1. SrCu4Ag (space group Cmmm): r2SCAN ΔHf -0.07 eV atom⁻¹
2. Sr5Sn2As6 (space group Pbam): HSE06 computed min. direct gap 0.73 eV
3. Sc3Zr2N4 (space group P-3m1): r²SCAN, from the optical spectrum Drude plasma energy ħω_p 3.09 eV
4. orthorhombic Sc₃Pd₄Ge₄ (space group Immm), (110) slab: r²SCAN+rVV10 electron work function 4.01 eV
5. tetragonal KGa₃ (space group I4̄m2): r2SCAN bulk modulus B 39 GPa
6. hexagonal Ni₆Si₂B (space group P6̄2m): PBEsol ΔHf -0.55 eV atom⁻¹
7. hexagonal SmPtSn (space group P6̄2m): r2SCAN crystal density 11.48 g/cm³, ΔE vs. competing phases -130 meV atom⁻¹, DOS at the Fermi level 0.29 per eV per atom
8. trigonal NaAgGa₂O₄ (space group P3̄m1), temperature: 300: r2SCAN maximum directional lattice thermal conductivity at room temperature from the Boltzmann transport equation with r2SCAN 15.79 W/mK, isotopically pure average lattice thermal conductivity at room temperature (r2SCAN, BTE) 13.14 W/mK, four-phonon contribution to the total scattering rate of heat-carrying phonons at room temperature (BTE, r2SCAN) 7.7 %, phonon mean free path at 50% cumulative lattice thermal conductivity at room temperature (BTE, r2SCAN) 25.8 nm, aa component of the lattice thermal conductivity tensor at room temperature (BTE with r2SCAN force constants) 15.79 W/mK, lattice contribution to the thermal conductivity along b at room temperature (Boltzmann transport, r2SCAN meta-GGA) 15.79 W/mK
9. hexagonal WB₄ (space group P6₃/mmc), (202̄1) slab: r2SCAN surface energy 3.04 J m⁻²
10. orthorhombic Fe₂PdAl₂B₂ (space group Cmmm): r2SCAN magnetic moment per atom 0.00 μB/atom
11. cubic ordered Cd₀.₂₅Zn₀.₇₅S (space group P4̄3m): HSE06 computed bandgap energy 2.88 eV; vs lab value: Cd0.25Zn0.75S (alloy, P63mc): band gap = 3.2 eV (film, optical absorption)
12. orthorhombic Ga₂SnO₄ (space group Ama2): r2SCAN ΔHf -1.82 eV atom⁻¹
13. hexagonal InTe (space group P6₃/mmc): r²SCAN+rVV10 aa component of the lattice thermal conductivity tensor at room temperature (BTE with r2SCAN force constants) 7.75 W/mK, lattice contribution to the thermal conductivity along b at room temperature (Boltzmann transport, r2SCAN meta-GGA) 7.75 W/mK, lattice contribution to the c-axis thermal conductivity at room temperature from Boltzmann transport theory at the r2SCAN level 1.32 W/mK, phonon mean free path at 50% cumulative lattice thermal conductivity at room temperature (BTE, r2SCAN) 105.8 nm, isotopically pure average lattice thermal conductivity at room temperature (r2SCAN, BTE) 5.69 W/mK, four-phonon contribution to the total scattering rate of heat-carrying phonons at room temperature (BTE, r2SCAN) 18.0 %; vs lab value: InTe (I4/mcm): thermal conductivity = 0.5 W/(m K) (300 K, lattice part, approximate), thermal conductivity = 1.2 W/(m K) (single crystal, along c, 300 K, less the electrons' part, PPMS thermal transport option)
14. rhombohedral Ba₃W₂O₉ (space group R3̄c): derived from AMSET without the carriers' screening of phonons (r²SCAN's bands fitted to HSE06's, with spin-orbit coupling), and from the phonons' Boltzmann equation (r²SCAN) ZT_max (n-type, T = 900 K, κph scaled from 300 K) 0.073
15. Sc2Fe3Si (space group P63/mmc): r2SCAN ΔHf -0.43 eV atom⁻¹
16. hexagonal Er₅HgTl₃ (space group P6₃/mcm), (0001) slab: r2SCAN (remark: perhaps lowered by a distortion) surface energy 1.08 J m⁻²
17. inverse perovskite Sc₃InC, (110) slab: r2SCAN surface energy 1.88 J m⁻²
18. Nd6Zn5 (space group I4/mmm), wavelength: 633, thickness: 10: PBEsol mean absorption cross section per unit volume of a small sphere in water at wavelengths from 400 to 700 nm 15.3 μm² per μm³, mean absorption cross section per unit volume of a small sphere in water at wavelengths from 700 to 1350 nm 4.8 μm² per μm³, mean interband contribution to Im ε between 800 and 2500 nm 40.6
19. tetragonal InSn₂I₅ (space group I4/mcm): r²SCAN+rVV10 crystal density 5.60 g/cm³, ΔE vs. competing phases 12 meV atom⁻¹, energy of cohesion 2.62 eV atom⁻¹
20. Zr2GeTe (space group P63/mmc): r2SCAN crystal density 6.71 g/cm³, ΔE vs. competing phases 214 meV atom⁻¹, energy of cohesion 5.16 eV atom⁻¹, DOS at the Fermi level 0.55 per eV per atom
21. rhombohedral CsTmS₂ (space group R3̄m): HSE06 (remark: 4f levels left out) computed min. direct gap 3.72 eV
22. tetragonal BaLa₂O₂ (space group I4/mmm): r2SCAN maximum local moment m_max 0.24 μ_B, saturation magnetic polarisation Js 0.00 T, absolute spin polarisation at the Fermi level 0.00 %, ferromagnetic stabilization energy relative to the lowest competing magnetic order -7 meV per magnetic atom
23. wolframite InTaO₄: G0W0 with the Bethe-Salpeter equation (from r²SCAN) lowest direct exciton energy (G0W0+BSE) 5.25 eV, computed excitonic binding energy entering the optical bandgap 0.66 eV
24. Al5As3Se3 (space group Pmm2): HSE06 cell volume per atom 24.2 Å³/atom
25. tetragonal Sc₂RhGa (space group P4/mmm): r2SCAN crystal density 6.17 g/cm³, ΔE vs. competing phases 24 meV atom⁻¹, energy of cohesion 4.94 eV atom⁻¹, DOS at the Fermi level 0.53 per eV per atom
26. CaGa2P2 (space group P63/mmc): HSE06 computed bandgap energy 0.80 eV
27. monoclinic Ag₂SO₃ (space group P2₁/c): r2SCAN (remark: without LO-TO splitting) ω_max(Γ) 1013 cm^-1
28. CaSc2Te4 (space group C2/m), temperature: 300: Boltzmann equation in r²SCAN+rVV10 direction-averaged lattice thermal conductivity κL at room temperature from dispersion-corrected r2SCAN 3.74 W/mK, 300 K lattice thermal conductivity (LTC) in the lowest-κ direction from r2SCAN Boltzmann transport calculations 2.30 W/mK, κL,max/κL,min at room temperature (r2SCAN, BTE) 2.22, average phonon broadening relative to mode frequency at room temperature from the BTE with the r2SCAN functional 1.72 %, off-diagonal fraction κOD/κL at room temperature (BTE, r2SCAN) 3.06 %
29. CaGaP (space group Cmcm): HSE06 computed bandgap energy 0.00 eV
30. Zn2CoTa2O8 (space group C2/c): HSE06 computed bandgap energy 4.13 eV
31. tetragonal La₂GeH₂ (space group I4/mmm): Boltzmann equation in r²SCAN (remark: without scattering by electrons; metallic, and in good metals electrons carry most of the heat; the lattice part leaves out scattering by electrons, so may be too high) κL,max/κL,min at room temperature (r2SCAN, BTE) 1.38, 300 K lattice thermal conductivity (LTC) in the lowest-κ direction from r2SCAN Boltzmann transport calculations 2.69 W/mK, Tr(κL)/3 (r2SCAN, T = 300 K) 3.38 W/mK
32. tetragonal Fe₆RhSi (space group P4/mmm): r2SCAN principal plasma energy ratio ħω_p,mid/ħω_p,max 0.92, α_sol (flat surface) 36 %, daylight transmittance at a film thickness of 10 nm 21 %, −ε1/ε2 at 633 nm 0.31, optical reflectance for 633 nm light 63 %, 633 nm reflectivity contrast between light polarizations 2 points